Crystal; Space group; System; Theory; Remark; Atomic volume [Å³/atom]; lab value
cubic perovskite potassium nickel trifluoride; No. 221; (001)-plane biaxial strain: +0.75%; MACE-MPA-0 (machine-learned potential); not the ground state; 13.6; -
HfS₈TiZr₂; No. 12; -; MACE-MPA-0 (machine-learned potential); -; 23.0; -
F₁₂PtRb₄Ti; No. 164; -; DFT-PBEsol; -; 16.1; -
Hf₄N₅Sc; No. 87; -3% uniaxial deformation along [110]; SevenNet-l3i5 (machine-learned potential); -; 11.5; -
InO₃Sc; No. 194; (101̄0)-plane biaxial strain: -1.5%; CHGNet 0.3.0 (machine-learned potential); -; 13.1; -
AuCu₂Ni₆Sn₃; No. 71; (100)-plane biaxial strain: -2%; DFT-PBEsol; -; 13.1; -
AsGaInSb; No. 25; (100)-plane biaxial strain: -1.6%; DFT-PBEsol; -; 27.8; -
Li₂NbO₆Ta; No. 12; -2.4% uniaxial deformation along [100]; DFT-PBEsol; -; 11.7; -
MoAl2; I4/mmm; -; DFT-PBE; -; 15.5; -
Br₃CsCu₂; No. 63; -; DFT (LDA); -; 26.4; volume = 29.52 Å³/atom (diffraction)
marcasite-type RuP2; Pnnm; +1% uniaxial strain along [100]; MACE-MPA-0+D3(BJ) (machine-learned potential); -; 14.4; unstrained RuP2 (Pnnm): volume = 14.42 Å³/atom (diffraction)
ordered ZnS₀.₇₅Se₀.₂₅; No. 156; -; PET-MAD-S 1.6 (machine-learned potential); -; 20.4; -